TiO₂ in No. 152, -1% uniaxial strain along [0001] | PET-MAD-S 1.6+D3(BJ) (machine-learned potential) | volume per atom 19.6 Å³ per atom; vs experimental value: unstrained TiO2 (P42/mnm): volume 10.41 Å³/atom (diffraction)
SnGeSSe in No. 26 | optB88-vdW | volume per atom 26.2 Å³ per atom
Mg₅ZnO₆ in No. 10 | r2SCAN meta-GGA | volume per atom 9.3 Å³ per atom
W3MoO12 in I4mm, +2% uniaxial strain along [110] | DFT-LDA | volume per atom 13.7 Å³ per atom
Th2BiO2I in P4mm | MACE-MPA-0 (machine-learned potential) | volume per atom 22.5 Å³ per atom
CrB-type CaSi | PBE+D3(BJ) | volume per atom 22.8 Å³ per atom; vs experimental value: volume 24.22 Å³/atom (diffraction)
Pb2BiNbO6 in P4/mmm, at 2 GPa | MACE-MPA-0 (machine-learned potential) | volume per atom 15.4 Å³ per atom
TaNbP₂ in No. 25, -2% uniaxial strain along [010] | DFT (PBEsol) | volume per atom 15.4 Å³ per atom
KMgSb in No. 129, -3% biaxial strain in the (110) plane | DFT-LDA | volume per atom 28.6 Å³ per atom; vs experimental value: unstrained KMgSb (P4/nmm): volume 31.65 Å³/atom (diffraction)
MnFePdNi₅ in No. 38, +1.5% biaxial strain in the (001) plane | DFT (PBE) | volume per atom 12.0 Å³ per atom
PdNi₇Si₈ in No. 8, -2% biaxial strain in the (001) plane | DFT (PBEsol) | volume per atom 12.0 Å³ per atom
TiCoPtAl in No. 99 | DFT (PBEsol) | volume per atom 13.6 Å³ per atom